DFT results

Ni₂PtAl₃ (Cmmm, orthorhombic) by MACE-MPA-0 (machine-learned potential) -> average volume per atom 13.0 Å³/atom
Mn₂Ga₂AlIn (Pmm2, orthorhombic), Pmm2-type order, 100% pairs of dissimilar atoms by r2SCAN meta-GGA (remark: doubtful) -> average volume per atom 17.7 Å³/atom
Y₃Tl (Pm-3m, cubic), (111) biaxial strain, ε = +0.75% by DFT-LDA -> average volume per atom 26.3 Å³/atom
Ti₅NbIr₆ (Immm, orthorhombic) by DFT (PBEsol) -> average volume per atom 14.7 Å³/atom
MgAuSb (F-43m), +1% biaxial strain in the (001) plane by PET-OMAD-S (machine-learned potential) -> average volume per atom 22.5 Å³/atom
FeCoGa (P3m1, trigonal) by DFT (PBEsol) -> average volume per atom 11.2 Å³/atom
Heusler MnCo₂Si, (111) biaxial strain, ε = +2% by r2SCAN meta-GGA -> average volume per atom 11.2 Å³/atom; vs lab value: unstrained MnCo2Si (Fm-3m): volume = 11.09 Å³/atom (diffraction)
A15 Mo₃Pt (Pm-3n, cubic), 5 GPa by PET-MAD-S 1.6 (machine-learned potential) -> average volume per atom 15.2 Å³/atom; vs lab value: Mo3Pt (Pm-3n) at ambient pressure: volume = 15.50 Å³/atom (diffraction)
LaYBi₂ (P4/mmm, tetragonal) by r2SCAN meta-GGA -> average volume per atom 34.4 Å³/atom
Hf₂BAs (Cmcm, orthorhombic) by r2SCAN meta-GGA -> average volume per atom 16.3 Å³/atom
ScIr2Ga (Fm-3m) by r2SCAN meta-GGA -> average volume per atom 15.1 Å³/atom
corundum-type Mg₄Ta₂O₉ (P-3c1, trigonal), (0001) biaxial strain, ε = -1.5% by MACE-MPA-0 (machine-learned potential) -> average volume per atom 10.9 Å³/atom; vs lab value: unstrained Mg4Ta2O9 (P-3c1): volume = 10.82 Å³/atom (diffraction)
Fe₂Co₃Cu₃ (P-4m2, tetragonal), -2% strain applied along the [110] axis by DFT (PBEsol) -> average volume per atom 10.9 Å³/atom
LaSb₂ (lanthanum diantimonide) (P4/nmm, tetragonal) by DFT (PBEsol) -> average volume per atom 29.2 Å³/atom
AgCd₂AlSe₄ (P1, triclinic), P1-type order, 54% pairs of dissimilar atoms by HSE06 hybrid DFT -> average volume per atom 27.0 Å³/atom
TiRuCN (R3m) by DFT (PBEsol) -> average volume per atom 9.9 Å³/atom
NbW₃S₄Se₄ (P-6m2, hexagonal) by r2SCAN+D3(BJ) -> average volume per atom 19.5 Å³/atom
CuBSSe (Cc, monoclinic), 8 GPa by DFT (PBEsol) -> average volume per atom 14.2 Å³/atom
Ge4SnSTe4 (R-3m) by PET-OMAD-S (machine-learned potential) -> average volume per atom 25.2 Å³/atom
Rh₅PtNi₄ (P3m1, trigonal), -1.2% strain applied along the [0001] axis by SevenNet-0 (machine-learned potential) -> average volume per atom 13.3 Å³/atom
Ag₂CdPbO₄ (P2/m, monoclinic) by BEEF-vdW -> average volume per atom 15.0 Å³/atom
Ca₆STeSe₄ (C2/m, monoclinic) by r2SCAN meta-GGA -> average volume per atom 26.8 Å³/atom
YRh₄Si₆ (I-42m, tetragonal) by DFT (PBEsol) -> average volume per atom 16.0 Å³/atom
MgSc₂SnO₆ (P-6m2, hexagonal) by SevenNet-0 (machine-learned potential) -> average volume per atom 12.4 Å³/atom